First-principles data

We ran PBEsol+D3(BJ)+SOC on Br₂Hg₃Sb₂ (P-1, No. 2) (remark: doubtful: it includes the strain energy of another functional's geometry) and found that its formation enthalpy is -0.19 eV per atom.

When cubic perovskite BaMoO₃ (+2.4% biaxial strain in the (001) plane) is calculated with HSE06 (remark: doubtful), the E_strain is 8.900 meV/atom.

We ran r2SCAN on tetragonal O₃SrTi (-1% uniaxial strain along [100]) and found that its atomic volume is 11.9 Å3/atom. Measurements on unstrained O3SrTi (I4/mcm) find a volume of 11.84 Å³/atom (diffraction).

We ran LDA on Ga₃In₂P₃Se₃ (Pmm2, No. 25) and found that its formation enthalpy is -0.42 eV per atom.